crystal & symmetry & case & theory & remark & result & experiment \\
\hline
tetragonal ScTaO$_{4}$ & P$\bar{4}$m2, No. 115 & - & revTPSS & doubtful: it includes the strain energy of another functional's geometry & formation enthalpy -3.0 eV/atom & - \\
trigonal ordered Si$_{0.5}$Ge$_{0.25}$Sn$_{0.25}$ & P3m1, No. 156 & - & GFN1-xTB (tight binding) & - & wavenumber of the lowest-lying optical phonon at the Brillouin zone centre (negative if imaginary) 49.74 cm^-1 & - \\
YAlO3 & Imma & +1% biaxial strain in the (001) plane & GGA-PBEsol & - & atomic volume 10 Å3/atom & unstrained YAlO3 (P63/mmc): volume = 12.34 Å³/atom (diffraction) \\
NbTe$_{4}$W & - & two-dimensional (2D) nanosheet & GGA-PBEsol & - & work function 5.0 eV & - \\
SnGeO2 & P4/nmm & - & rVV10 & - & elastic stiffness constant C$_{33}$ 38.71 GPa; elastic stiffness constant C$_{44}$ 21.88 GPa; ν (Hill average) 0.298 & - \\
monoclinic ZnSnGe$_{2}$O$_{7}$ & C2, No. 5 & - & vdW-DF-C09 & - & formation enthalpy -1.6 eV/atom & - \\
MgPbO2 & P4mm & - & rev-vdW-DF2 & without LO-TO splitting & highest phonon wavenumber at q = 0 (without LO–TO splitting) 554 cm^-1 & - \\
rhombohedral Bi$_{2}$RuFeO$_{6}$ & R3, No. 146 & -1.6% uniaxial strain along [0001] & GGA-PBE & doubtful & electron spin polarization in an energy window around E$_{F}$ 28.40 %; energy difference ΔE with respect to the unstrained lattice -2.643 meV/atom & - \\